Simulation summary

GGA-PBEsol predicts that Rb2MnPbS4 (I-42m) (remark: not the ground state; doubtful: it relaxed to a cell whose proportions differ from the given one's by over 8%) has a V/N of 27.2 Å3/atom. SevenNet-0 (machine-learned potential) gives NbVO5 (Ama2) a highest phonon frequency at q = 0 for the cell used in the calculation of 970.2 1/cm and an excess enthalpy over a mechanical mixture of Cc V2O5 and Cc Nb2O5 of -26.14 meV per atom. AK13 gives rhombohedral InKCl3 (R3, #146) (+0.5% biaxial strain in the (0001) plane) an average high-frequency dielectric constant of 2.720 and a directionally averaged long-wavelength refractive index of 1.649. B3LYP predicts that tetragonal Si3Ge2Sn (I-4m2, #119) (-2.4% uniaxial strain along [001]) has a theoretical band gap of 1.25 eV. HISS predicts that tetragonal In6Ir (P4/mmm, #123) (at 4 GPa) has a V/N of 22.4 Å3/atom. r²SCAN+D3(BJ) predicts that trigonal Al3Ga3TeSe2S3 (P31m, #157) (+1% biaxial strain in the (0001) plane) has an out-of-plane strain ε⊥ for the (0001) orientation of -0.741 %. WC gives Ag2InGaSe4 (I-4) a theoretical band gap of 0.20 eV. Experiment gives AgGa0.5In0.5Se2 (alloy, I-42d) a band gap of 1.4 eV (optical transmission edge). RS-DDH+SOC gives orthorhombic Hf3N2O3 (Cmcm, #63) (on the lattice of Ti3N2O3) a theoretical band gap of 4.84 eV. GGA-PBEsol predicts that rhombohedral Pd3PtSr2 (R-3m, #166) has a wavenumber of the lowest-lying optical phonon at the Brillouin zone centre (negative if imaginary) of 83.05 1/cm. HSE06@PBE predicts that CaMg2Sb2 (P-3m1) (at 6 GPa) has a theoretical smallest direct gap of 2.050 eV. HSE06 hybrid DFT predicts that tetragonal NbHfSi2As2 (P4mm, #99) has a wavenumber of the lowest-lying optical phonon at the Brillouin zone centre (negative if imaginary) of 102.4 1/cm. rev-vdW-DF2 predicts that C15 Cr2Ta (+2% uniaxial strain along [111]) has a D(E) averaged from about 0.2 eV below to about 0.2 eV above EF of 1.032 states/eV per atom. r2SCAN meta-GGA gives Ca2ZnO3 (Immm) (on the lattice of Sr2ZnO3) (remark: without LO-TO splitting) a maximum zone-center phonon frequency (no LO-TO splitting) of 529 1/cm. DFT-LDA gives rhombohedral GaS (R-3m, #166) (-1% uniaxial strain along [11-20]) a V/N of 20.4 Å3/atom. Experimentally, unstrained GaS (P63/mmc) has a volume of 21.57 Å³/atom (diffraction). M06-HF gives tetragonal CdAs2 (I4122, #98) (-2.4% uniaxial strain along [110]) a theoretical smallest direct gap of 5.324 eV. r2SCAN meta-GGA predicts that TiGeSi2O8 (Immm) (+0.8% biaxial strain in the (001) plane) has a theoretical band gap of 2.13 eV. PET-OMat-S (machine-learned potential) gives Ag4Cu2Ga (I4/mmm) a B0 of 88 GPa. GGA-PBEsol predicts that cubic CdScLaMg (F-43m, #216) (remark: without LO-TO splitting) has a maximum zone-center phonon frequency (no LO-TO splitting) of 213 1/cm. LC-ωPBE+SOC predicts that cubic Ga2O3 (Ia-3, #206) has a theoretical smallest direct gap of 10.11 eV. Experiment gives Ga2O3 (β, C2/m) a smallest direct gap of 4.9 eV (ARPES). r²SCAN+SOC predicts that Rb2AuF (Cmcm) has an E_form of -1.51 eV atom⁻¹. rVV10 predicts that monoclinic MoGeO2 (C2/m, #12) has a V/N of 12.5 Å3/atom. r2SCAN meta-GGA gives tetragonal VTaSi2Sb2 (P4mm, #99) a wavenumber of the lowest-lying optical phonon at the Brillouin zone centre (negative if imaginary) of 111.6 1/cm. r2SCAN meta-GGA gives ZrTa2B (C2/m) a D(E) averaged from about 0.4 eV below to about 0.4 eV above EF of 0.664 states/eV per atom and a highest phonon frequency at q = 0 for the cell used in the calculation of 709.9 1/cm. HISS gives rhombohedral ZnCdMgSe3 (R3m, #160) (on the lattice of MgCdZnS3) a theoretical smallest direct gap of 2.978 eV.